According to DFT (PBE), Pb2ZrRuO6 in Pmm2 has a crystallographic density D_x of 8.450 g cm⁻³, an average nearest-neighbor distance ⟨d_NN⟩ of 2.109 Å, a unit-cell edge length a of 4.104 Å, a unit-cell parameter b of 5.754 Å, a c lattice constant of 5.848 Å and an average of the 6 shortest interatomic distances from the Ru site of 2.020 Å.
Experimentally, In2S3 (R-3c) has a = 6.561, c = 17.57 Å (diffraction). Experimentally, In2S3 (β, I41/amd) has a density of 4.61 g/cm³. According to DFT (PBE), ε-In2S3 has a crystallographic density D_x of 4.722 g cm⁻³, an average nearest-neighbor distance ⟨d_NN⟩ of 2.592 Å, a unit-cell edge length a of 6.662 Å, a c lattice constant of 17.88 Å and an average of the 6 shortest interatomic distances from the In site of 2.663 Å.
According to rev-vdW-DF2, ScBN2 in P3m1 has a crystallographic density D_x of 3.757 g cm⁻³, an average nearest-neighbor distance ⟨d_NN⟩ of 1.819 Å, a unit-cell edge length a of 2.936 Å, a c lattice constant of 9.918 Å and an average first-shell bond length around the Sc site of 1.995 Å.
According to DFT (r2SCAN), Ti4Si3C in Fmmm has a crystallographic density D_x of 4.280 g cm⁻³, an average nearest-neighbor distance ⟨d_NN⟩ of 2.483 Å, a unit-cell edge length a of 6.966 Å, a unit-cell parameter b of 7.080 Å, a c lattice constant of 9.054 Å and an average of the 12 shortest interatomic distances from the C site of 2.737 Å.
According to DFT (r2SCAN), Hf3 N4 V1 in Imm2, no. 44 has a crystallographic density D_x of 12.29 g cm⁻³, an average nearest-neighbor distance ⟨d_NN⟩ of 2.190 Å, a unit-cell edge length a of 3.054 Å, a unit-cell parameter b of 10.77 Å, a c lattice constant of 5.278 Å and an average of the 6 shortest interatomic distances from the V site of 2.181 Å.
At the PBE+D3(BJ) level, Al2TeSe in R3m shows a crystallographic density D_x of 3.949 g cm⁻³, an average nearest-neighbor distance ⟨d_NN⟩ of 2.549 Å, a unit-cell edge length a of 3.902 Å and an average of the 4 shortest interatomic distances from the Al site of 2.565 Å.
According to DFT (PBE), KScAu2Al2 in Cm has a crystallographic density D_x of 6.549 g cm⁻³, an average nearest-neighbor distance ⟨d_NN⟩ of 2.698 Å, a unit-cell edge length a of 10.57 Å, a unit-cell parameter b of 4.627 Å, a c lattice constant of 7.512 Å and a conventional unit-cell parameter β of 132.7 deg.
According to DFT (PBE), Cu1 O2 Sc1 in P3m1, no. 156 (pressurized to 4 GPa) has a crystallographic density D_x of 4.801 g cm⁻³, an average nearest-neighbor distance ⟨d_NN⟩ of 2.095 Å and an average of the 4 shortest interatomic distances from the Sc site of 2.104 Å.